Simulation summary

CaMnPb2 (space group No. 139) | PET-OMat-S (machine-learned potential) (remark: not the ground state) | elastic constant C44: 1.88 GPa | Poisson's ratio (Hill average): 0.385
4H-SiC (space group P63mc), at 8 GPa | GW (G₀W₀@PBE) | calculated band gap: 3.15 eV; vs lab value: SiC (4H, P63mc) at ambient pressure: band gap 3.2 eV (scanning tunnelling spectroscopy)
CaFe4Sb12 (space group No. 204) | RPBE (remark: doubtful) | density of states within about 0.4 eV of the Fermi level: 0.511 states/eV per atom | spin polarisation near the Fermi level: -68.89 %
ordered In0.75Ga0.25 (space group No. 65) | PET-OMat-S (machine-learned potential) | formation energy: 0.03 eV per atom
bcc In, initial symmetry I4/mmm | PBE | calculated band gap: 0.00 eV; vs lab value: In (I4/mmm): band gap 0 eV (a metal, no gap)
CoNi2Si6 (space group Immm) | LAK | density of states within about 0.2 eV of the Fermi level: 0.121 states/eV per atom
WCrN2 (space group No. 156) | LDA (VWN) | calculated band gap: 0.00 eV
BC8 Si, (001) biaxial strain, ε = +1.5% | EDIP (force field) | energy relative to the unstrained cell: 1.400 meV/atom | mean in-plane stress, positive in tension: 0.812 GPa
TaNbO5 (space group Pm), +2% uniaxial strain along [001] | PBEsol | volume: 13.8 Å³ per atom
Ba2LaSbO6 (space group No. 12), pressure: 12 GPa | HSE06@PBE | calculated smallest direct gap: 6.578 eV
CoAsP (space group No. 4), biaxially strained by -3.6% in the (001) plane, cell otherwise fixed | PBE | mean distance to the nearest neighbour: 2.220 Å | shortest distance from P to its first shell of neighbours: 2.202 Å | longest distance from P to its first shell of neighbours: 2.378 Å
ordered Sn0.5Si0.5Se2 (space group No. 42) | PBE | electron effective mass: 0.41 electron masses
RuIn3 (space group No. 136), under uniaxial strain of +3% in the [110] direction, other dimensions fixed | HSE06@PBE | calculated band gap: 0.56 eV
Hg4CdSeTe4 (space group No. 160) | PET-OMAD-S (machine-learned potential) | elastic constant C44: 10.14 GPa
10H-ZnS (space group No. 186), initial symmetry P63mc | PBEsol | volume: 19.2 Å³ per atom; vs lab value: volume 19.76 Å³/atom (10-layer polytype, diffraction)
Ga3InAs3Sb (space group No. 8) | PET-OMat-S+D3(BJ) (machine-learned potential) | shear modulus (Hill average): 31.87 GPa | Young's modulus (Hill average): 80.79 GPa | Poisson's ratio (Hill average): 0.267 | Vickers hardness (empirical estimate): 4.813 GPa | longitudinal speed of sound in a polycrystal: 4.304 km/s | transverse speed of sound in a polycrystal: 2.425 km/s